revPBE gives GePt$_{2}$ (P6$_{3}$/mmc) (at 6 GPa) a theoretical VBM–CBM gap of 0.0 eV.
GW (G0W0 from LDA) gives FeNNa (P6$_{3}$mc) (-1% biaxial strain in the (10-10) plane) a theoretical VBM–CBM gap of 0.5 eV.
GW (G0W0 from PBE) predicts that ordered In$_{0.5}$Ga$_{0.5}$P (P3m1) (+4.5% biaxial strain in the (0001) plane, other dimensions held) has a theoretical VBM–CBM gap of 0.8 eV. In the lab, unstrained In0.5Ga0.5P (alloy, F-43m) shows a band gap of 1.98 eV.
DFT-PBE predicts that Au$_{2}$CuZr$_{6}$ (C2/m) has a theoretical VBM–CBM gap of 0.0 eV.
DFT-PBE predicts that Mg2Cd2Se3Te (Cm) has a theoretical VBM–CBM gap of 1.0 eV.
HSEsol gives CuPt-ordered GaP$_{0.5}$As$_{0.5}$ (on the lattice of Al2PAs) a theoretical VBM–CBM gap of 1.7 eV. In the lab, unstrained GaP0.5As0.5 (alloy, F-43m) shows a band gap of 2.0 eV (300 K).
AM05 predicts that GeNiTi (Pnma) (-1.2% biaxial strain in the (010) plane) has a theoretical VBM–CBM gap of 0.0 eV.
PBE+D3 predicts that Mg$_{2}$O$_{3}$Zn (P-3m1) (+1.6% uniaxial strain along [1-100]) has a theoretical VBM–CBM gap of 3.1 eV.
HSEsol predicts that CsF$_{4}$LiZn (P4/mmm) has a theoretical VBM–CBM gap of 6.0 eV.
GFN1-xTB (tight binding) predicts that Mo3WS8 (P-6m2) (remark: doubtful: it relaxed to a cell whose proportions differ from the given one's by over 8%) has a theoretical VBM–CBM gap of 0.7 eV.
HSE06@PBE gives ordered Sn$_{0.0625}$Si$_{0.4375}$Ge$_{0.5}$ (Cm) a theoretical VBM–CBM gap of 0.9 eV.
DFT-PBE predicts that InScAl4N6 (Cm) (on the lattice of InGaAl4N6) has a theoretical VBM–CBM gap of 2.8 eV.
GW (G0W0 from PBEsol) predicts that cubic BaTiO3 (Pm-3m) (-2% biaxial strain in the (111) plane) has a theoretical VBM–CBM gap of 3.1 eV. In experiments on unstrained BaTiO3 (Pm-3m), the band gap is 3.41 eV (thermal gap from high-temperature equilibrium conductivity (above 600 C), conductivity minimum vs PO2).
DFT (LDA) gives As$_{3}$Ga$_{2}$Tl (I-4m2) a theoretical VBM–CBM gap of 0.0 eV.
LAK gives Cd4SnSeTe4 (P4mm) a theoretical VBM–CBM gap of 0.0 eV.
PBE0@PBE gives O$_{6}$Pb$_{2}$SnZr (Pmm2) a theoretical VBM–CBM gap of 4.1 eV.
DFT-r2SCAN predicts that HfW3O8 (C2/m) has a theoretical VBM–CBM gap of 0.0 eV.
DFT-HSE06 gives ordered In$_{0.75}$Ga$_{0.25}$P$_{0.75}$Sb$_{0.25}$ (Pm) (-0.5% uniaxial strain along [010]) (remark: doubtful: the step to a band edge, which was taken from another method's bands, may not hold here) a theoretical VBM–CBM gap of 0.0 eV.
DFT-PBE gives N$_{2}$NbZr (P-6m2) (on the lattice of TiNbN2) a theoretical VBM–CBM gap of 0.0 eV.
DFT-PBEsol predicts that ordered In$_{0.2}$Ga$_{0.8}$P$_{0.6}$Sb$_{0.4}$ (Cm) (on the lattice of InGa4As3Sb2) has a theoretical VBM–CBM gap of 0.0 eV.
rev-vdW-DF2 gives ordered MnSe$_{0.25}$Te$_{0.75}$ (P4mm) (+0.5% biaxial strain in the (001) plane) a theoretical VBM–CBM gap of 0.3 eV.
DFT-r2SCAN gives CNRuTa (P4/mmm) (on the lattice of TaNbCN) a theoretical VBM–CBM gap of 0.0 eV.
DFT-PBEsol gives BaO$_{2}$STi (Pm) a theoretical VBM–CBM gap of 1.7 eV.
GW (G0W0 from PBE) predicts that fluorite-type barium chloride has a theoretical VBM–CBM gap of 7.8 eV.
PBE0@PBE predicts that ZrOTe (F-43m) has a theoretical VBM–CBM gap of 2.5 eV.
HSEsol predicts that Al$_{2}$InN$_{6}$Sc$_{3}$ (Cm) (+1.5% biaxial strain in the (001) plane, other dimensions held) has a theoretical VBM–CBM gap of 2.3 eV.
DFT (LDA) gives a 2D sheet of BiPb$_{3}$Sb$_{5}$Te$_{12}$ a theoretical VBM–CBM gap of 0.8 eV.
revPBE predicts that AlC$_{4}$Nb$_{6}$Si (P-6m2) has a theoretical VBM–CBM gap of 0.0 eV.
r2SCAN+rVV10 gives SnGe (R-3m) a theoretical VBM–CBM gap of 0.0 eV.
DFT-PBEsol gives Pt3NiGe2Si2 (Pm) (+1.5% shear strain between [010] and [100]) a theoretical VBM–CBM gap of 0.0 eV.
HSEsol predicts that ordered Sn$_{0.25}$Ge$_{0.75}$ (P3m1) (-2.4% uniaxial strain along [0001]) has a theoretical VBM–CBM gap of 0.0 eV.
PBEsol0 gives rhombohedral Bi₂FeAlO₆ (R3) (+2% (0001) biaxial strain) (remark: not the ground state) a theoretical VBM–CBM gap of 3.8 eV.